With r²SCAN, we obtain for BaSrSn (Pnma) an elastic constant (C11) of 20.2 GPa, an elastic constant (C12) of 16.9 GPa, an elastic constant (C13) of 10.4 GPa, an elastic constant (C22) of 43.4 GPa, an elastic constant (C23) of 19.3 GPa and an elastic constant (C33) of 45.3 GPa.
With r²SCAN+U, we obtain for LaMoO4 (C2/c) an elastic constant (C44) of 56.3 GPa, an elastic constant (C55) of 53.5 GPa, an elastic constant (C66) of 48.0 GPa, an elastic constant (C15) of 13.2 GPa, an elastic constant (C25) of 4.2 GPa and an elastic constant (C35) of -14.3 GPa.
Calculations on La4RhSi3 (Pmm2) with r²SCAN yield an elastic constant (C44) of 26.5 GPa, an elastic constant (C55) of 12.9 GPa and an elastic constant (C66) of 42.9 GPa.
Calculations on InSnF7 (P2_1/c) with r²SCAN yield an elastic constant (C11) of 96.1 GPa, an elastic constant (C12) of 23.4 GPa, an elastic constant (C13) of 50.4 GPa, an elastic constant (C22) of 87.1 GPa, an elastic constant (C23) of 52.1 GPa and an elastic constant (C33) of 130 GPa.
Calculations on Ca2CuRh3O8 (Cm) with r²SCAN yield an elastic constant (C44) of 20.5 GPa, an elastic constant (C55) of 15.6 GPa, an elastic constant (C66) of 49.3 GPa, an elastic constant (C15) of -16.7 GPa, an elastic constant (C25) of -7.6 GPa and an elastic constant (C35) of -12.8 GPa.
Calculations on Cu5S4 (I-42m) with r²SCAN yield an elastic constant (C11) of 118 GPa, an elastic constant (C12) of 73.5 GPa, an elastic constant (C13) of 76.1 GPa, an elastic constant (C33) of 123 GPa, an elastic constant (C44) of 35.1 GPa and an elastic constant (C66) of 35.8 GPa.
Calculations on BaAg2SnSe2S2 (C2) with r²SCAN+rVV10 yield an elastic constant (C46) of -2.6 GPa.
Calculations on La3ONS2 (C2/m) with r²SCAN yield an elastic constant (C11) of 123 GPa, an elastic constant (C12) of 44.3 GPa, an elastic constant (C13) of 38.5 GPa, an elastic constant (C22) of 143 GPa, an elastic constant (C23) of 59.0 GPa and an elastic constant (C33) of 120 GPa.
Calculations on KNpO2(NO3)3 (C2/c) with r²SCAN yield an elastic constant (C46) of -1.5 GPa.
With r²SCAN+U, we obtain for Sr4CuFe3O12 (Im-3m) an elastic constant (C11) of 247 GPa, an elastic constant (C12) of 99.2 GPa and an elastic constant (C44) of 101 GPa.
Calculations on Mg2Zn3Al (R-3m) with r²SCAN yield an elastic constant (C11) of 113 GPa, an elastic constant (C12) of 51.2 GPa, an elastic constant (C13) of 48.8 GPa, an elastic constant (C33) of 121 GPa, an elastic constant (C44) of 25.8 GPa and an elastic constant (C14) of 6.1 GPa.
Calculations on AgCo(SeO4)2 (C2/m) with r²SCAN+U (remark: elastically unstable) yield an elastic constant (C44) of -42.4 GPa, an elastic constant (C55) of 42.7 GPa, an elastic constant (C66) of 12.1 GPa, an elastic constant (C15) of 18.0 GPa, an elastic constant (C25) of 4.8 GPa and an elastic constant (C35) of 5.7 GPa.
Calculations on NaBi3V2O10 (P1) with r²SCAN yield an elastic constant (C44) of 29.0 GPa, an elastic constant (C55) of 27.1 GPa, an elastic constant (C66) of 30.9 GPa, an elastic constant (C14) of -1.5 GPa, an elastic constant (C15) of -4.5 GPa and an elastic constant (C16) of -0.9 GPa.
With r²SCAN, we obtain for ordered Ba0.5Sr0.25Ca0.25 (F-43m) an elastic constant (C11) of 14.2 GPa, an elastic constant (C12) of 9.6 GPa and an elastic constant (C44) of 13.2 GPa.
With r²SCAN, we obtain for RhPt3Zn4 (P4/mmm) an elastic constant (C11) of 311 GPa, an elastic constant (C12) of 107 GPa, an elastic constant (C13) of 175 GPa, an elastic constant (C33) of 250 GPa, an elastic constant (C44) of 100 GPa and an elastic constant (C66) of 18.4 GPa.
Calculations on Cr2P4O13 (P21/c) with r²SCAN+U yield an elastic constant (C46) of 6.8 GPa.
Calculations on BaPd2Ge2 (Cmcm) with r²SCAN yield an elastic constant (C44) of 28.7 GPa, an elastic constant (C55) of 5.6 GPa and an elastic constant (C66) of 54.9 GPa.
Calculations on TbCuGe (P6_3mc) with r²SCAN yield an elastic constant (C11) of 207 GPa, an elastic constant (C12) of 61.2 GPa, an elastic constant (C13) of 71.7 GPa, an elastic constant (C33) of 75.2 GPa and an elastic constant (C44) of 65.9 GPa.
Calculations on CoNi2Ir (P2/m) with r²SCAN yield an elastic constant (C11) of 441 GPa, an elastic constant (C12) of 178 GPa, an elastic constant (C13) of 118 GPa, an elastic constant (C22) of 436 GPa, an elastic constant (C23) of 139 GPa and an elastic constant (C33) of 461 GPa.
Calculations on Bi12SiO20 (I23) with r²SCAN yield an elastic constant (C11) of 129 GPa, an elastic constant (C12) of 30.6 GPa and an elastic constant (C44) of 22.6 GPa. As measured, it has a C11 of 129 GPa (sillenite), a C12 of 28 GPa (295 K) and a C44 of 25 GPa (cubic, single crystal).
With r²SCAN, we obtain for Y2Ag3Ga (Pmm2) an elastic constant (C44) of 35.9 GPa, an elastic constant (C55) of 16.4 GPa and an elastic constant (C66) of 26.8 GPa.
Calculations on Ca2LaBiO6 (R-3) with r²SCAN yield an elastic constant (C11) of 214 GPa, an elastic constant (C12) of 96.2 GPa, an elastic constant (C13) of 66.1 GPa, an elastic constant (C33) of 160 GPa, an elastic constant (C44) of 56.2 GPa and an elastic constant (C14) of -5.8 GPa.
With r²SCAN, we obtain for Sr5Ga2 (C2/c) an elastic constant (C46) of -0.2 GPa.
Calculations on ordered TiTe0.5Se1.5 (Pm) with r²SCAN+rVV10 yield an elastic constant (C11) of 102 GPa, an elastic constant (C12) of 25.9 GPa, an elastic constant (C13) of 11.4 GPa, an elastic constant (C22) of 101 GPa, an elastic constant (C23) of 12.8 GPa and an elastic constant (C33) of 36.0 GPa.